Simulation summary

Lu2Bi2AsCl in P3m1 / LDA+SOC (remark: doubtful: it includes the strain energy of another functional's geometry) / formation enthalpy: -0.67 eV per atom
NbTi5 in Pmm2 / DFT-PBE / V/N: 17.4 Å³ per atom
dinickel germanide in P63/mmc / SCAN / density of states N(E) averaged over approximately EF ± 0.2 eV: 0.571 states/eV per atom
GaInHgTe4 in I-4, +1.5% equibiaxial strain in (001) / DFT-PBE / strain perpendicular to the (001) plane: -1.620 %
NbWAl10 in P312, -1.5% biaxial strain in the (0001) plane / DFT-PBE / elastic strain energy: 5.948 meV per atom / ⟨σ∥⟩ (tension positive): -4.099 GPa
Mg4YbSrSb4 in P2/m / PET-OMat-S (machine-learned potential) / formation enthalpy: -0.61 eV per atom
TiZr2HfO8 in C222 / DFT-PBEsol (remark: doubtful) / reciprocal of the direction-averaged inverse hole effective mass: 2.755 m0
AuPt in P4/mmm / DFT-PBE (remark: doubtful: it includes the strain energy of another functional's geometry) / relative energy vs. R-3m ordering: 52.44 meV per atom
Mn2SrAs2 in P-3m1 / DFT (r2SCAN) (remark: not the ground state) / density of states N(E) averaged over approximately EF ± 0.2 eV: 0.793 states/eV per atom / spin polarisation in the vicinity of the Fermi level: -37.78 % / largest local magnetic moment (spin contribution): 3.201 μB; vs measured: Mn2SrAs2 (trigonal CaAl2Si2-type, P-3m1): ordered moment 3.6 μB (for Mn, neutron diffraction)
clinopyroxene TiNaSi2O6, uniaxially strained by +1.5% along [100], zero transverse strain / DFT-PBE / calculated band gap: 0.18 eV
AlGaIn3As5 in R3m, at the lattice parameters of In3GaAlP5 / DFT (LDA) / reciprocal of the direction-averaged inverse hole effective mass: 0.108 m0
gallium(II) selenide, two-dimensional crystal / HSE06@PBE / calculated band gap: 2.59 eV
AlAgSSe in R3m, -3% equibiaxial strain in (0001) / DFT-PBEsol / V/N: 22.3 Å³ per atom
MoTa2O8 in Cmmm / vdW-DF-cx / V/N: 13.9 Å³ per atom
Ni4PtPd2Fe in P4mm, uniaxial strain ∥ [001]: +0.75% / EAM (force field) / V/N: 12.4 Å³ per atom
2H-tungsten telluride / rev-vdW-DF2 (remark: without LO-TO splitting) / highest-frequency Γ mode without LO–TO splitting: 239 cm-1